Calculated properties

DFT (PBE) gives cristobalite-like BO<sub>4</sub>P (-1.5% strain along [110], no Poisson relaxation) an average nearest-neighbor distance ⟨d<sub>NN</sub>⟩ of 1.484 Å, a minimum distance from O to its nearest neighbors of 1.472 Å and a longest O bond length in the first coordination shell of 1.542 Å.
DFT (LDA) gives CdMnSe<sub>2</sub> (Cm) (remark: doubtful) a directionally averaged hole effective mass (harmonic mean) of 0.957 m0.
AM05 predicts that BrSbSr (Fdd2) has an E<sub>f</sub> of -1.0 eV per atom.
r²SCAN+rVV10 predicts that GePd<sub>3</sub>Pt<sub>3</sub>Si<sub>2</sub> (P-6) has a calculated band gap of 0.0 eV.
DFT (PBE) gives AlFeO<sub>6</sub>Sc<sub>2</sub> (P4/mmm) (P = 12 GPa) a net magnetic moment μ of 0.1 Bohr magnetons per atom.
PET-OMAD-S (machine-learned potential) gives As<sub>2</sub>Ga<sub>2</sub>InP (P3m1) a cell volume per atom of 24 Å³ per atom.
DFT (PBEsol) predicts that rhombohedral BiFeO3 (R3c) (+1.5% biaxial strain in the (0001) plane) has a calculated smallest valence-to-conduction band gap at the same k-point of 0.866 eV.
DFT (PBE) predicts that Ge4SSe3 (Pm) has a calculated smallest valence-to-conduction band gap at the same k-point of 0.978 eV.
DFT (PBEsol) predicts that MoZrN2 (P4/mmm) (on the lattice of HfZrN2) has an average nearest-neighbor distance ⟨d<sub>NN</sub>⟩ of 2.260 Å and an average distance from the Mo site to its 6 nearest neighbors of 2.261 Å.
DFT (PBEsol) gives Al<sub>2</sub>LaO<sub>6</sub>Y (I-42m) (P = 3 GPa) a cell volume per atom of 10 Å³ per atom.
PET-OMAD-S (machine-learned potential) predicts that LuCuSn (P63mc) (+0.8% biaxial strain in the (10-10) plane) has a cell volume per atom of 20 Å³ per atom.
non-SCC DFTB (tight binding) predicts that orthorhombic tridymite (SiO2) (C2221) (-2% biaxial strain in the (001) plane) has a wavenumber of the lowest-lying optical phonon at the Brillouin zone centre (negative if imaginary) of 59.82 1/cm.
revPBE gives hexagonal close-packed Ta a density of states within about 0.2 eV of the Fermi energy of 1.339 states/eV per atom.
rVV10 predicts that RbKAl2Cl8 (Cmmm) has a wavenumber of the lowest-lying optical phonon at the Brillouin zone centre (negative if imaginary) of -66.48 1/cm.
DFT (r2SCAN) gives HfO<sub>8</sub>Ti<sub>3</sub> (P2) a calculated smallest valence-to-conduction band gap at the same k-point of 3.046 eV.
DFT (PBEsol) predicts that Ni<sub>2</sub>Pt (Immm) has a density of states within about 0.2 eV of the Fermi energy of 1.493 states/eV per atom, a ⟨v<sub>F</sub>⟩ of 2.666 10⁵ m/s, a near-E<sub>F</sub> spin polarization of -68.33 % and a highest spin moment of any atom of 0.679 μ_B.
DFT (r2SCAN) gives Al<sub>4</sub>Ir<sub>2</sub>MoRu<sub>2</sub> (P3m1) (+3% strain along [0001], no Poisson relaxation) a density of states within about 0.2 eV of the Fermi energy of 0.663 states/eV per atom.
WC gives HfNb<sub>2</sub>O<sub>9</sub>Pb<sub>3</sub> (Cmmm) (biaxial ε<sub>∥</sub> = -3%, (001) plane) a cell volume per atom of 13 Å³ per atom.
DFT (PBEsol) gives Fe<sub>2</sub>Th (Fd-3m) (antiferromagnetic order between adjacent (001) planes) a cell volume per atom of 15 Å³ per atom. In the lab, Fe2Th (I4/mmm) shows a volume of 26.69 Å³/atom (diffraction).
DFT (PBE) predicts that 8H-CSi (uniaxial strain ε = -1.5% along [11-20]) has a lattice parameter a of 3.091 Å, a c-axis lattice parameter of 20.27 Å, a density ρ of 3.205 g/cc, an average nearest-neighbor distance ⟨d<sub>NN</sub>⟩ of 1.883 Å, a minimum distance from Si to its nearest neighbors of 1.883 Å and a longest Si bond length in the first coordination shell of 1.902 Å. In the lab, unstrained CSi (6H, P63mc) shows a density of 3.211 g/cm³ (theoretical full density). In the lab, unstrained CSi (8H, P63mc) shows a = 3.078, c = 20.108 Å.
revTPSS predicts that AlInO3 (R3c) has a calculated smallest valence-to-conduction band gap at the same k-point of 2.485 eV.
DFT (LDA) predicts that Co<sub>7</sub>W (Pmm2) has a net magnetic moment μ of 1.0 Bohr magnetons per atom.
DFT (PBE) gives GeO<sub>8</sub>Si<sub>3</sub> (R3m) a lattice parameter a of 5.362 Å, a c-axis lattice parameter of 26.36 Å, a density ρ of 2.162 g/cc and an average nearest-neighbor distance ⟨d<sub>NN</sub>⟩ of 1.623 Å.
DFT (PBE) predicts that Ga<sub>6</sub>Mn<sub>2</sub>Ta<sub>3</sub> (Pmmn) has a net magnetic moment μ of 0.4 Bohr magnetons per atom.
LAK predicts that AlNb<sub>3</sub>PtTa<sub>3</sub> (R3) has a density of states within about 0.2 eV of the Fermi energy of 1.086 states/eV per atom.
DFT (PBE) gives ScTaFe3Pt3 (P-4m2) a cell volume per atom of 15 Å³ per atom.
MACE-MPA-0 (machine-learned potential) predicts that NbZr2HfO8 (No. 25) (uniaxial [001] strain of +0.8%) has a strain energy of 0.646 meV atom⁻¹ and a uniaxial normal stress (compression negative) of 2.227 GPa.
PBE+U predicts that CrIn<sub>2</sub>NiO<sub>6</sub> (P2<sub>1</sub>/c) has a net magnetic moment μ of 0.4 Bohr magnetons per atom.
DFT (r2SCAN) predicts that AgIn<sub>3</sub> (P6<sub>3</sub>/mmc) has a cell volume per atom of 27 Å³ per atom.
SevenNet-0 (machine-learned potential) gives Co<sub>2</sub>Fe<sub>2</sub>MnNi<sub>7</sub> (Amm2) ((001)-plane biaxial strain: -3.6%, cell clamped out of plane) a strain energy of 34.55 meV atom⁻¹ and an average in-plane stress (σ<sub>xx</sub> + σ<sub>yy</sub>)/2 (tensile > 0) of -15.84 GPa.
HSE06@PBE predicts that F<sub>2</sub>H<sub>4</sub>N<sub>2</sub>Sn (C2/m) (shear strain of +1.5% between the [001] and [010] directions) has a calculated smallest valence-to-conduction band gap at the same k-point of 4.678 eV.
PW91 predicts that Hf<sub>2</sub>N<sub>5</sub>NbZr<sub>2</sub> (I4/mmm) (P = 10 GPa) has a density of states within about 0.2 eV of the Fermi energy of 0.299 states/eV per atom.